According to DFT-PBE, ordered Ge<sub>0.25</sub>Si<sub>0.75</sub>C (space group P3m1) has a volume of 11.2 Å³/atom.
At the DFT-PBEsol level, Pb<sub>2</sub>TiNbO<sub>6</sub> (lead titanium niobium oxide) (space group P4/mmm) (under uniaxial strain of -4.5% in the [110] direction, other dimensions fixed) shows a calculated band gap of 0.00 eV.
According to DFT-PBEsol, Co3Fe (space group R-3m) has a density of states within about 0.2 eV of the Fermi level of 1.035 states/eV per atom, a mean Fermi velocity of 3.119 10⁵ m/s, a spin polarisation near the Fermi level of -59.78 % and a largest spin moment on one atom of 2.311 μB.
According to DFT-PBE, a two-dimensional structure of GaTe (gallium telluride) (+1.2% equibiaxial in-plane strain) has a calculated smallest direct gap of 1.411 eV.
According to LAK, In4N3Sb (space group P3m1) has a density of states within about 0.2 eV of the Fermi level of 0.177 states/eV per atom.
At the DFT-PBEsol level, MgZnIn<sub>4</sub>O<sub>8</sub> (magnesium zinc indium oxide) (space group F-43m) shows a lattice constant a of 8.944 Å, a density of 6.285 g/cm³ and a mean distance to the nearest neighbour of 2.070 Å.
According to WC, ScH<sub>2</sub>F (space group P4/mmm) (remark: doubtful: it includes the strain energy of another functional's geometry) has a formation energy of -1.44 eV/atom.
According to DFT-r2SCAN, TaWS4 (space group P-6m2) (-1% biaxial strain in the (0001) plane) has a density of states within about 0.2 eV of the Fermi level of 0.370 states/eV per atom.
In the lab, Fe (Im-3m) shows a saturation moment per atom of 2.2 μB (bcc). According to DFT-r2SCAN, bcc Fe (space group Im-3m) has a magnetic moment of 2.65 μB/atom.
According to MACE-MPA-0 (machine-learned potential), HfSnSi2O8 (space group I-4m2) (-3.6% biaxial strain in the (001) plane, other dimensions held) (remark: without LO-TO splitting) has a highest zone-center phonon of 1077 cm-1.
According to DFT-PBEsol, CoNi<sub>2</sub>Cu intermetallic (space group P2/m) (under uniaxial strain of -2.4% in the [010] direction, other dimensions fixed) has a mean distance to the nearest neighbour of 2.384 Å, a shortest distance from Ni to its first shell of neighbours of 2.384 Å and a longest distance from Ni to its first shell of neighbours of 2.466 Å.
According to DFT-r2SCAN, MgZn<sub>2</sub>Te<sub>3</sub> (magnesium zinc telluride) (space group Cm) (+3% [100] uniaxial strain) has a longest distance from Mg to its first shell of neighbours of 2.819 Å and a mean transverse strain of -0.912 %.
According to DFT-PBEsol, Pd4GeSi3 (space group R3) has a density of states within about 0.2 eV of the Fermi level of 0.307 states/eV per atom.
According to DFT-r2SCAN, Cs₂NaAlCl₆ (space group Fm-3m) has an electron effective mass of 0.45 m_e.
Experimentally, unstrained AlN (wurtzite, P63mc) has a band gap of 6.2 eV (300 K, direct). According to HSE06@PBE, AlN (aluminum nitride) (under uniaxial strain of +2% in the [11-20] direction, other dimensions fixed) has a calculated band gap of 5.15 eV.
Experimentally, AgInTe2 (I-42d) has a volume of 33.02 Å³/atom (diffraction). According to r2SCAN+D4, AgInTe<sub>2</sub> (silver indium telluride) (space group P4/mmm) has a volume of 26.9 Å³/atom.
At the DFT-HSE06 level, Rb<sub>4</sub>GaNbF<sub>12</sub> (rubidium gallium niobium fluoride) (space group P-3m1) (with the lattice vectors of Rb<sub>4</sub>GaVF<sub>12</sub>) shows a calculated band gap of 5.18 eV.
According to DFT-PBE, cubic TiS<sub>2</sub> (8 GPa) has a lowest optical phonon at the zone centre (negative if imaginary) of 117.2 cm⁻¹.
At the PET-MAD-S 1.6 (machine-learned potential) level, Al4Sb3As (space group P3m1) shows a volume of 27.9 Å³/atom.
According to r2SCAN+D3(BJ), BiOBr (space group Pnma) has a hole mass (harmonic mean over directions) of 1.052 m_e.
At the MACE-MPA-0 (machine-learned potential) level, CuCo<sub>7</sub> intermetallic (space group P4/mmm) shows a volume of 11.0 Å³/atom.
At the rSCAN level, Pt6TiSi2 (space group P-6) (-1% biaxial strain in the (0001) plane) shows a calculated band gap of 0.00 eV.
According to PET-OMat-S (machine-learned potential), a two-dimensional structure of Sb<sub>2</sub>Te<sub>3</sub> (uniaxial ε = -0.8% along the shortest lattice translation) has a lowest optical phonon at the zone centre (negative if imaginary) of 44.52 cm⁻¹.
At the mBJ level, Rb<sub>2</sub>MnTe<sub>2</sub> (rubidium manganese telluride) (space group Ibam) (under biaxial strain of -2.25% in the (001) plane) shows a calculated band gap of 1.54 eV.